As measured, unstrained CuAlSe2 (I-42d) has a band gap of 2.67 eV (295 K). Calculations on chalcopyrite CuAlSe2 (+0.75% uniaxial strain along [110]) with hybrid DFT (HSE06) yield a calculated direct band gap of 2.261 eV, a strain-induced change in total energy of 0.305 meV/atom and an applied uniaxial stress (σ > 0 for tension) of 0.588 GPa. Calculations on IrRhP2S2 (P21, no. 4) with DFT (PBEsol) yield an average volume per atom of 14.8 Å³/atom. With HISS, we obtain for HfNi2Si3 (P-4m2, no. 115) an average volume per atom of 14.5 Å³/atom. Calculations on Zn3CoN (P4/mmm) (+2% uniaxial strain along [001]) with SevenNet-0 (machine-learned potential) yield a strain-induced change in total energy of 2.495 meV/atom and an applied uniaxial stress (σ > 0 for tension) of 3.297 GPa. Calculations on TlTaF6 (Fm-3m, no. 225) with DFT (LDA) yield an elastic tensor component C44 of 0.61 GPa and a Poisson's ratio from the Hill-averaged bulk and shear moduli of 0.384. With DFT (r2SCAN), we obtain for RhSn2 (I4/mcm, no. 140) a formation energy per atom of -0.36 eV/atom. With SCAN+rVV10, we obtain for KLiMgTe2 (I-4m2, no. 119) a m_h* (harmonic average over directions) of 0.687 m_e. Measurements on TaNi3 (I4/mmm) find a = 3.627, c = 7.455 Å (D022). Calculations on tetragonal TaNi3 with DFT (r2SCAN) yield an a-axis lattice constant of 3.599 Å, a unit-cell edge length c of 7.416 Å, a theoretical density of 12.35 g/cm^3 and a mean nearest-neighbor separation of 2.545 Å. Calculations on Al5P2AsBi2 (C2, no. 5) with PBE0 yield a calculated direct band gap of 2.433 eV. With optB86b-vdW, we obtain for ZrTiAg (P4/mmm) an electronic DOS in a window of about ±0.2 eV centered on the Fermi energy of 0.680 states/eV per atom. Experiment gives unstrained CaGe2O5 (P1) a volume of 11.28 Å³/atom (diffraction). Calculations on titanite-type CaGe2O5 (C2/c, no. 15) (-1% uniaxial strain along [010]) with DFT (LDA) yield an average volume per atom of 10.9 Å³/atom. With DFT (r2SCAN), we obtain for Al3AsSb2 (Imm2, no. 44) (at 4.5 GPa) an a-axis lattice constant of 4.165 Å, a cell length b of 12.49 Å, a unit-cell edge length c of 5.878 Å, a theoretical density of 4.337 g/cm^3, a mean nearest-neighbor separation of 2.485 Å and a minimum distance from As to its nearest neighbors of 2.418 Å.